Computed values

We ran r2SCAN-L on orthorhombic CrNb5 (Cmmm, orthorhombic) and found that its DOS within ~0.2 eV of E_F is 1.276 states/eV per atom. When trigonal CuCo2 (P-3m1, trigonal) is calculated with MACE-MPA-0 (machine-learned potential), the c44 is 72.54 GPa, the Poisson's ratio (Voigt–Reuss–Hill average) is 0.287, the polycrystalline longitudinal sound velocity is 5.740 km/s, the polycrystalline shear wave velocity is 3.134 km/s and the Debye characteristic temperature from elastic data is 463.8 K. When Mg4HfZrFe2Rh8 (I4/mmm) is calculated with MS-B86bl (remark: doubtful: the average over energy may be far from the value at the Fermi level itself, and can even change the other way), the DOS within ~0.4 eV of E_F is 0.308 states/eV per atom and the spin polarization near the Fermi level is 6.18 %. We ran r2SCAN+rVV10 on GeSb2Te4 (R3m) (+0.75% shear strain between [1-100] and [0001]) and found that its strain-induced change in total energy is 0.073 meV/atom and its shear stress is 0.103 GPa. We ran r2SCAN on tetragonal AlPt2Ti (P4/mmm, tetragonal) (remark: without LO-TO splitting) and found that its top zone-centre optical mode is 336 cm^-1. When monoclinic IrU (P21/c, monoclinic) is calculated with LDA, the computed E_g is 0.00 eV. As measured, IrU (P21/c) has a band gap of 0 eV (a metal, no gap). We ran r2SCAN on orthorhombic Cr2Se2ClI (Pmm2, orthorhombic) ((001) plane strained biaxially by +3%) and found that its net spin moment is 1.00 μ_B/atom. When BaVO2H (P4/mmm) is calculated with GAM, the DOS within ~0.4 eV of E_F is 0.512 states/eV per atom and the largest local magnetic moment (spin contribution) is 1.717 μ_B. When MnNi2As (P4/mmm) (-1.6% biaxial strain in the (001) plane) is calculated with PBEsol, the a is 3.514 angstrom, the c lattice constant is 3.693 angstrom, the theoretical density is 9.005 g/cc, the avg. NN distance r_NN is 2.485 angstrom, the distance from nickel to the closest atom in its first coordination shell is 2.485 angstrom and the largest Ni–ligand distance in the first coordination shell is 2.549 angstrom. When tetragonal Pb2Ni2Np (I4/mmm, tetragonal) is calculated with HLE17, the net spin moment is 0.00 μ_B/atom. We ran PBEsol on Cu4AgSn (C2/m) and found that its cell volume per atom is 14.0 A^3/atom. We ran HSE06+D3 on triclinic C6H12N2S4 (P-1, triclinic) and found that its threshold energy for strong absorption (10 per micrometer) is 2.079 eV, its reflectance R at λ = 589 nm is 20.45 %, its n at 589 nm is 2.522, its extinction coefficient κ (λ = 589 nm) is 0.526, its n at 193 nm is 2.073 and its extinction coefficient κ (λ = 193 nm) is 0.402.